NiAs-type VP, (11$\bar{2}$0) surface plane, 12.4 Å slab
functional: r²SCAN
calculated band gap: 0.00 eV

rock-salt KCl (Fm-3m), (110) surface, 13.3 Å film
functional: BLYP
remark: doubtful: it includes the strain energy of another functional's geometry
specific surface energy: 0.21 J/m^2
expt.: KCl (Fm-3m): surface energy 0.11 J/m² (298 K)

Sc3InAl2N6 (Cm)
functional: PBEsol
unit-cell parameter a: 15.95 Å
unit cell dimension b: 3.100 Å
c: 5.389 Å
mass density: 5.128 g cm⁻³
⟨d$_{NN}$⟩: 2.138 Å
conventional unit cell angle β: 109.6 deg

Sb$_{2}$Te$_{3}$ (#166)
functional: revPBE+D3
average volume per atom: 33.3 Å^3/atom
expt.: volume 31.97 Å³/atom (302 K, diffraction)

TaSnS4 (P2/m)
functional: PBE+D3(BJ)
unit-cell parameter a: 5.640 Å
unit cell dimension b: 3.506 Å
c: 6.466 Å
mass density: 5.558 g cm⁻³
⟨d$_{NN}$⟩: 2.488 Å
conventional unit cell angle β: 91.04 deg

InSe (#160), 2D slab, 2-layer slab
functional: PBE+D3(BJ)
cleavage energy: 0.32 J/m^2

TaNbS$_{4}$ (#194)
functional: PBE+D3(BJ)
DOS within ~0.4 eV of E$_{F}$: 0.542 states/eV per atom

V$_{2}$SbTeS (#11), (010) surface plane, 11.6 Å slab
functional: PBEsol
vacuum work function: 4.57 eV

Li$_{12}$WMoN$_{8}$ (#115), neutral Li-site vacancy ($\mathrm{V_{Li}}$) (site 1 of 4), supercell of 44 atoms
functional: PBEsol
average outward breathing displacement of the defect's nearest neighbours: 0.104 Å
maximum host-atom displacement: 0.195 Å

LiNbS$_{3}$ (#161), (11$\bar{2}$0) surface plane, 6.3 Å slab
functional: PBE
calculated E$_{g}$^dir: 1.204 eV

ordered Cd$_{0.25}$Hg$_{0.75}$Se$_{0.25}$S$_{0.25}$Te$_{0.5}$ (Cm, no. 8)
functional: LDA
compression modulus: 52 GPa

Ti (#63)
functional: PBEsol
DOS within ~0.4 eV of E$_{F}$: 1.244 states/eV per atom

CdSnS$_{2}$ (#160), 2D slab, 2-layer slab
functional: PBE0@PBE
calculated E$_{g}$^dir: 2.201 eV

Zn$_{2}$SSe (#156)
functional: PET-OMat-S (machine-learned potential)
ΔE$_{f}$: -0.75 eV atom⁻¹

HfTiGe2Si2 (F222), (110) surface, 4.3 Å film
functional: r²SCAN
⟨d$_{NN}$⟩: 2.568 Å
slab thickness between the outermost nuclei: 2.904 Å
minimum interatomic distance: 2.464 Å

ScGe2SbTe5 (P3m1), neutral Sb vacancy, 36-atom cell, from the pure elements
functional: PBEsol
remark: doubtful: it includes the strain energy of another functional's geometry
E$_{form}$: 1.22 eV

Al4P3As (Amm2), neutral Al vacancy (next to 4 P), under -1.2% of biaxial strain in the (001) plane, 32-atom cell, from the pure elements
functional: SCAN
remark: doubtful: it includes the strain energy of another functional's geometry
E$_{form}$: 5.55 eV

TiMnIr$_{2}$Br$_{12}$ (#5)
functional: rev-vdW-DF2
ΔE$_{f}$: -0.89 eV atom⁻¹

FePd (#194)
functional: PBEsol
unit-cell parameter a: 2.673 Å
c: 8.560 Å
mass density: 10.17 g cm⁻³
⟨d$_{NN}$⟩: 2.638 Å
minimum interatomic distance: 2.638 Å

Hf3Sb2S3 (P-62m)
functional: LDA
remark: doubtful: it includes the strain energy of another functional's geometry
ΔE$_{f}$: -1.08 eV atom⁻¹

HfTiSi$_{4}$ (#2), Sc replacing Hf ($\mathrm{Sc_{Hf}}$), 1 out of 6
functional: PBE
unit-cell parameter a: 3.621 Å
unit cell dimension b: 7.231 Å
c: 7.303 Å
mean dopant-site bond length (CN = 10): 2.749 Å
relative change in mean atomic volume: 0.133 %

BeCd$_{4}$Se$_{2}$Te$_{3}$ (#8)
functional: PET-OMAD-S (machine-learned potential)
compression modulus: 47 GPa

MgCdTe2 (I-42d), (110) surface, 11.4 Å film
functional: r²SCAN
electron affinity χ: 3.39 eV

Si$_{3}$Ge$_{2}$Sn (#156), (11$\bar{2}$0) surface plane, H-passivated thin film, t = 4.0 Å
functional: PBE
remark: doubtful: it includes the strain energy of another functional's geometry
surface formation energy with respect to the bulk and H$_{2}$ molecules: 0.188 J/m^2

MgCdZn$_{3}$Se$_{5}$ (#44), (100) surface plane, 8.2 Å slab
functional: HSEsol
valence band maximum below the vacuum level: 6.39 eV

ZrHfTiGeO$_{8}$ (#6)
functional: r2SCAN0
remark: doubtful: it includes the strain energy of another functional's geometry
mixing enthalpy with respect to Pm ZrTi$_{2}$GeO$_{8}$ and Pm ZrHf$_{2}$GeO$_{8}$: 6.694 meV/atom

BiSbTe$_{3}$ (#11), 2D slab, 1L nanosheet
functional: PET-MAD-S 1.6+D3(BJ) (machine-learned potential)
cleavage energy: 0.33 J/m^2

WSeTe (#187), neutral Te antisite on the Se site ($\mathrm{Te_{Se}}$) (site 1 of 2), supercell of 36 atoms
functional: rev-vdW-DF2
average outward breathing displacement of the defect's nearest neighbours: 0.097 Å
maximum host-atom displacement: 0.098 Å

In$_{3}$GaTe$_{2}$Se$_{2}$ (#8), 2D slab, 1L nanosheet
functional: PBE+D3(BJ)
⟨d$_{NN}$⟩: 2.654 Å
geometric thickness (center to center of the outermost atoms): 5.627 Å
unit-cell parameter a: 4.090 Å
unit cell dimension b: 7.081 Å

Al2Cl3F3 (Fmmm)
functional: r²SCAN
average distance from Cl to its 2 nearest neighbors: 2.315 Å

Al$_{3}$GaO$_{6}$ (#148), neutral O-site vacancy ($\mathrm{V_{O}}$), supercell of 40 atoms
functional: HSE06@PBE
calculated largest energy gap near the Fermi level: 4.854 eV
calculated HOMO-LUMO energy gap ΔE$_{HL}$: 4.854 eV
expt.: Al3GaO6 (alloy, R-3c): band gap 7.88 eV (film, XPS energy-loss onset)

MgZn$_{3}$O$_{4}$ (#156), (11$\bar{2}$0) surface plane, 6.4 Å slab
functional: HSE06@PBE
calculated E$_{g}$^dir: 3.630 eV
expt.: MgZn3O4 (alloy, P63mc): band gap 3.83 eV (film, optical absorption)